According to r2SCAN meta-GGA, Sc2Zr2RhIn [P4/mmm] has a V/N of 20.6 Å^3/atom. At the r²SCAN+rVV10 level, YSb3Te6(100) [#11] shows a surface energy of 0.28 J/m². According to r2SCAN meta-GGA, CaPbAlNbO6(11-20) [#146] has a surface energy of 1.15 J/m². According to r²SCAN+rVV10, BaLaNiPd [#59] has a ΔHf of -0.37 eV atom⁻¹. According to r²SCAN+rVV10, Ge(SeO3)(TeO3) [#198] has a V/N of 13.5 Å^3/atom. At the r²SCAN+rVV10 level, ordered Ba0.5Ca0.5Te [#166] shows a compression modulus of 36 GPa. According to r²SCAN+rVV10, In2SiS3 [P-1] has a total magnetic moment per atom of 0.00 μB/atom. According to r2SCAN meta-GGA, Na2Si2O5 [#39] has a V/N of 14.1 Å^3/atom. Experimentally, Na2Si2O5 (P21/c) has a volume of 13.09 Å³/atom (diffraction). At the HSE06 hybrid DFT level, Li2Ba2Sr2Sc2HfO8Te2 [#139] shows a computed smallest direct band-gap energy Eg,dir of 3.48 eV and a computed Eg^SOC of 2.99 eV. At the r2SCAN meta-GGA level, a neutral N-site vacancy in HfTi2Sn3B2O9N2 [#143] shows a change in total supercell magnetisation on introducing a vacancy of 1 μ_B. According to r2SCAN meta-GGA, KMnW2O8 [#15] has a total magnetic moment per atom of 0.00 μB/atom. At the r²SCAN+rVV10 level, NaLiAc2O2Te2 [Pccm] shows a total magnetic moment per atom of 0.00 μB/atom. At the r2SCAN meta-GGA level, Sr4Ca2Pb2Mg3NiW4O24 [#2] shows a G-modulus of 74 GPa and a Young modulus of 190 GPa. At the r²SCAN+rVV10 level, CsPt4InSn4 [#187] shows a V/N of 24.5 Å^3/atom. At the r2SCAN meta-GGA level, LuTi6C3O6 [#162] shows a V/N of 11.3 Å^3/atom. According to r2SCAN meta-GGA, Li12BiNb3O16 [#160] has a V/N of 9.5 Å^3/atom.